Experiment gives Cu1 Pt7 (Fm-3m) a = 7.789 Å (diffraction) and a density of 19.958 g/cm³ (kitagohaite, Ca7Ge type, calculated from X-ray cell). Cu1 Pt7 (No. 225) was studied in r2SCAN, where its lattice constant a equals 7.806 Å, its density equals 19.96 g/cm³ and its mean distance to the nearest neighbour equals 2.760 Å.
Within r2SCAN, Ag1 Au4 In1 (No. 12) (+0.8% uniaxial strain along [001]) is found to have a lattice constant a of 5.003 Å, a lattice constant b of 8.993 Å, a lattice constant c of 5.029 Å, a density of 15.46 g/cm³, a mean distance to the nearest neighbour of 2.911 Å and a shortest distance from Ag to its first shell of neighbours of 2.913 Å.
Ag1 Ga2 Pt2 (No. 164) was studied in r2SCAN, where its lattice constant a equals 4.362 Å, its lattice constant c equals 5.204 Å, its density equals 12.34 g/cm³ and its mean distance to the nearest neighbour equals 2.528 Å.
Measurements on unstrained Si (diamond type, Fd-3m) find a density of 2.33 g/cm³. Measurements on unstrained Si (δ, hP4, P63/mmc) find a = 3.8, c = 6.28 Å (metastable, decompressed from β-Si). Within r2SCAN, hexagonal diamond Si (-0.75% biaxial strain in the (0001) plane) is found to have a lattice constant a of 3.801 Å, a lattice constant c of 6.352 Å, a density of 2.348 g/cm³, a mean distance to the nearest neighbour of 2.339 Å, a shortest distance from Si to its first shell of neighbours of 2.339 Å and a longest distance from Si to its first shell of neighbours of 2.367 Å.
Within r2SCAN, As2 Be2 Ge1 P2 Sn1 (No. 5) is found to have a lattice constant a of 7.635 Å, a lattice constant b of 10.87 Å, a lattice constant c of 5.398 Å, a density of 4.412 g/cm³, a mean distance to the nearest neighbour of 2.269 Å and a β of the conventional cell of 134.9 °.
Within r2SCAN, B1 Cu2 Se4 Tl1 (No. 82) is found to have a lattice constant a of 5.535 Å, a lattice constant c of 11.01 Å, a density of 6.481 g/cm³ and a mean distance to the nearest neighbour of 2.252 Å.
Within r2SCAN, S1 Se4 Sr5 (No. 139) (at 3 GPa) is found to have a lattice constant a of 4.323 Å, a lattice constant c of 30.54 Å, a density of 4.574 g/cm³, a mean distance to the nearest neighbour of 3.029 Å, a shortest distance from S to its first shell of neighbours of 2.988 Å and a longest distance from S to its first shell of neighbours of 3.057 Å.
Al1 Ga1 S1 Se2 (No. 9) was studied in HSE06, where its lattice constant a equals 6.623 Å, its lattice constant b equals 11.69 Å, its lattice constant c equals 6.673 Å, its density equals 3.891 g/cm³, its mean distance to the nearest neighbour equals 2.291 Å and its β of the conventional cell equals 108.6 °.
Al1 Ca1 Ga1 S4 (No. 63) was studied in r2SCAN, where its lattice constant a equals 7.548 Å, its lattice constant b equals 11.31 Å, its lattice constant c equals 7.468 Å, its density equals 2.760 g/cm³, its mean distance to the nearest neighbour equals 2.342 Å and its mean distance from S to its 2 nearest neighbours equals 2.280 Å.
Within r2SCAN, ScGaAlN3 (P3m1) is found to have a lattice constant a of 3.026 Å, a lattice constant c of 7.346 Å, a density of 5.234 g/cm³, a mean distance to the nearest neighbour of 2.109 Å, a shortest distance from Sc to its first shell of neighbours of 2.193 Å and a longest distance from Sc to its first shell of neighbours of 2.197 Å.
Ag1 Se3 Sr1 Y1 (No. 63) was studied in HSE06, where its lattice constant a equals 4.180 Å, its lattice constant b equals 13.81 Å, its lattice constant c equals 10.71 Å, its density equals 5.597 g/cm³, its mean distance to the nearest neighbour equals 2.742 Å and its mean distance from Ag to its 4 nearest neighbours equals 2.619 Å.
Experiment gives SiC (phase not stated) a density of 3.22 g/cm³ (298 K). SiC (Cmmm) was studied in r²SCAN+D3(BJ), where its lattice constant a equals 3.792 Å, its lattice constant b equals 9.625 Å, its lattice constant c equals 3.141 Å, its density equals 2.323 g/cm³, its mean distance to the nearest neighbour equals 1.620 Å and its shortest distance from C to its first shell of neighbours equals 1.369 Å.